First-principles data

Q: What does DFT-r2SCAN give for tetragonal ordered Al₂CS₀.₅Se₀.₅ (space group I-4, No. 82)?
A: The a is 5.094 Å, the lattice parameter c is 9.738 Å, the D_calc is 3.194 g/cm3 and the average nearest-neighbor distance is 2.079 Å.

Q: What does r²SCAN-L give for CoRu2Cu (space group P4/mmm)?
A: The calculated E_gap is 0.0 eV.

Q: What does PET-OMAD-S (machine-learned potential) give for orthorhombic gold bismuth scandium selenide (Au₂BiScSe₄) (space group Amm2, No. 38)?
A: The formation energy is -0.4 eV per atom.

Task: estimate the DFT-PBEsol result for tetragonal intermetallic SmAgAuGa₂ (space group P4/nmm, No. 129).
Answer: D_calc 9.792 g/cm3, average nearest-neighbor distance 2.700 Å, a 4.361 Å, lattice parameter c 10.61 Å and average Sm-site bond length (16 nearest neighbors) 3.380 Å

Q: What does DFT-r2SCAN give for cubic intermetallic Ni₂CuSn (space group F-43m, No. 216)?
A: The average volume per atom is 13 Å³/atom.
In the lab, Ni2CuSn (Fm-3m) shows a volume of 13.05 Å³/atom (diffraction).

Q: What does G0W0+BSE give for rhombohedral Sr₃Sb₂O₈ (space group R-3m, No. 166) (-2% biaxial strain in the (0001) plane)?
A: The electron–hole binding energy of the lowest direct excitonic state is 0.831 eV and the real part of the complex refractive index at 589 nm with excitonic effects is 1.870.

Task: estimate the WC result for rhombohedral intermetallic Hf₄Co₂Cu (space group R-3m, No. 166).
Answer: average volume per atom 17 Å³/atom

Task: estimate the EAM (force field) result for monoclinic intermetallic Co₅Pd₂ (space group C2/m, No. 12) (remark: without LO-TO splitting).
Answer: highest phonon wavenumber at q = 0 (without LO–TO splitting) 257 1/cm